Calculated properties

Task: estimate the PBEsol result for W2TaC3 [P-6m2].
Answer: elastic constant C33 911.1 GPa, elastic constant C44 232.2 GPa, Drude plasma energy (mean over directions) 4.063 eV, Drude plasma energy (in the basal plane) 4.738 eV, Drude plasma energy (along c) 2.155 eV and resistivity times mean free path, ρλ (mean over directions) 13.82 10⁻¹⁶ Ω m²

Task: estimate the PBEsol result for rhombohedral aluminum carbide [R-3m].
Answer: elastic constant C33 370.0 GPa, elastic constant C44 105.3 GPa, Poisson's ratio (Hill average) 0.219, longitudinal speed of sound in a polycrystal 10.33 km/s, transverse speed of sound in a polycrystal 6.196 km/s and elastic Debye temperature 904.7 K

Q: What does PBEsol give for rutile tin dioxide (ε_biax = -2% in the (001) plane)?
A: The elastic constant C33 is 409.0 GPa, the elastic constant C44 is 97.81 GPa, the energy relative to the unstrained cell is 9.581 meV/atom, the mean in-plane stress, positive in tension is -6.111 GPa and the Poisson's ratio (Hill average) is 0.321.
Experimentally, unstrained SnO2 (P42/mnm) has a C33 of 449 GPa (single crystal, ultrasonic pulse superposition), a C44 of 103 GPa (single crystal, ultrasonic pulse superposition) and a Poisson's ratio of 0.29 (298 K).

Q: What does PBEsol give for SrAgP [P63/mmc]?
A: The elastic constant C33 is 79.36 GPa, the elastic constant C44 is 35.23 GPa, the Poisson's ratio (Hill average) is 0.240, the longitudinal speed of sound in a polycrystal is 4.580 km/s, the transverse speed of sound in a polycrystal is 2.677 km/s and the elastic Debye temperature is 312.9 K.

Task: estimate the r2SCAN result for WNbAlC [P-6m2].
Answer: elastic constant C33 340.4 GPa, elastic constant C44 157.6 GPa, Poisson's ratio (Hill average) 0.239, longitudinal speed of sound in a polycrystal 6.337 km/s, transverse speed of sound in a polycrystal 3.711 km/s and elastic Debye temperature 510.5 K

Q: What does LDA give for AlBNAs [R3m]?
A: The elastic constant C33 is 364.5 GPa, the elastic constant C44 is 73.17 GPa, the Poisson's ratio (Hill average) is 0.227, the longitudinal speed of sound in a polycrystal is 8.340 km/s, the transverse speed of sound in a polycrystal is 4.954 km/s and the elastic Debye temperature is 710.3 K.

Q: What does PBEsol give for ordered In0.75Al0.25P [P3m1]?
A: The elastic constant C33 is 141.5 GPa, the elastic constant C44 is 28.04 GPa, the Poisson's ratio (Hill average) is 0.292, the Vickers hardness (empirical estimate) is 5.145 GPa, the longitudinal speed of sound in a polycrystal is 5.216 km/s and the transverse speed of sound in a polycrystal is 2.825 km/s.

Q: What does PBEsol give for Al4PSb3 [R3m]?
A: The elastic constant C33 is 116.0 GPa, the elastic constant C44 is 27.22 GPa, the Poisson's ratio (Hill average) is 0.276, the Vickers hardness (empirical estimate) is 4.677 GPa, the longitudinal speed of sound in a polycrystal is 5.077 km/s and the transverse speed of sound in a polycrystal is 2.825 km/s.

Task: estimate the PBEsol result for CSiGe2 [P-4m2].
Answer: elastic constant C33 205.5 GPa, elastic constant C44 95.10 GPa, Poisson's ratio (Hill average) 0.222, Vickers hardness (empirical estimate) 11.42 GPa, longitudinal speed of sound in a polycrystal 6.692 km/s and transverse speed of sound in a polycrystal 4.001 km/s

Q: What does BLYP give for KLaO2 [R-3m]?
A: The elastic constant C33 is 93.19 GPa, the elastic constant C44 is 24.51 GPa, the Poisson's ratio (Hill average) is 0.256, the longitudinal speed of sound in a polycrystal is 5.100 km/s, the transverse speed of sound in a polycrystal is 2.920 km/s and the elastic Debye temperature is 358.3 K.

Task: estimate the LDA result for ScYAlN3 [P3m1].
Answer: elastic constant C33 451.6 GPa, elastic constant C44 134.7 GPa, Poisson's ratio (Hill average) 0.246, longitudinal speed of sound in a polycrystal 8.752 km/s, transverse speed of sound in a polycrystal 5.078 km/s and elastic Debye temperature 756.1 K

Task: estimate the PBEsol result for B2PSb [R3m] (ε_biax = +2% in the (0001) plane).
Answer: elastic constant C33 299.9 GPa, elastic constant C44 97.22 GPa, energy relative to the unstrained cell 11.21 meV/atom, mean in-plane stress, positive in tension 5.958 GPa, Poisson's ratio (Hill average) 0.146 and longitudinal speed of sound in a polycrystal 7.219 km/s

Task: estimate the PBEsol result for InScN2 [P3m1].
Answer: elastic constant C33 157.6 GPa, elastic constant C44 48.32 GPa, Poisson's ratio (Hill average) 0.349, longitudinal speed of sound in a polycrystal 6.181 km/s, transverse speed of sound in a polycrystal 2.980 km/s and elastic Debye temperature 406.3 K

Q: What does PBEsol give for Cd2HgS3 [P3m1]?
A: The elastic constant C33 is 94.62 GPa, the elastic constant C44 is 14.71 GPa, the Poisson's ratio (Hill average) is 0.373, the longitudinal speed of sound in a polycrystal is 3.818 km/s, the transverse speed of sound in a polycrystal is 1.720 km/s and the elastic Debye temperature is 197.3 K.

Task: estimate the r2SCAN result for HfZr2N3 [P-3m1].
Answer: elastic constant C33 438.1 GPa, elastic constant C44 190.9 GPa, Poisson's ratio (Hill average) 0.249, longitudinal speed of sound in a polycrystal 7.180 km/s, transverse speed of sound in a polycrystal 4.152 km/s and elastic Debye temperature 601.0 K

Task: estimate the PBEsol result for Zr2HfC [P63/mmc].
Answer: elastic constant C33 212.6 GPa, elastic constant C44 59.93 GPa, Poisson's ratio (Hill average) 0.252, longitudinal speed of sound in a polycrystal 5.189 km/s, transverse speed of sound in a polycrystal 2.987 km/s and elastic Debye temperature 377.6 K